We ran PBE+D3(BJ) on ZrSeTe (C2/m) and found that its V/N is 26.6 A^3/atom.
We ran PET-OMAD-S (machine-learned potential) on zinc-blende GaAs (F-43m) and found that its V/N is 22.7 A^3/atom. Measurements on it find a volume of 22.59 Å³/atom (diffraction).
We ran PET-MAD-S 1.6 (machine-learned potential) on V2GaP (P6_3/mmc) and found that its V/N is 14.6 A^3/atom.
When Pt2GeSi (Pmn21) is calculated with DFT (PBE), the V/N is 16.1 A^3/atom.
When InGaAl2N4 (I-4) (3 + 3 superlattice) is calculated with PET-MAD-S 1.6 (machine-learned potential), the V/N is 11.8 A^3/atom.
We ran DFT (PBEsol) on AlSb (F-43m) and found that its V/N is 30.2 A^3/atom. In the lab, it shows a volume of 28.86 Å³/atom (diffraction).
When Ta6SnSb (F4132) (2 + 2 superlattice) is calculated with DFT-LDA, the V/N is 17.8 A^3/atom.
We ran PET-MAD-S 1.6 (machine-learned potential) on In2AlAs2Sb (P3m1) and found that its V/N is 28.7 A^3/atom.
When Al2NP (R3m) is calculated with MACE-MPA-0 (machine-learned potential), the V/N is 15.2 A^3/atom.
When MgZnO2 (P3m1) (1:1 superlattice) is calculated with DFT (PBE), the V/N is 12.3 A^3/atom.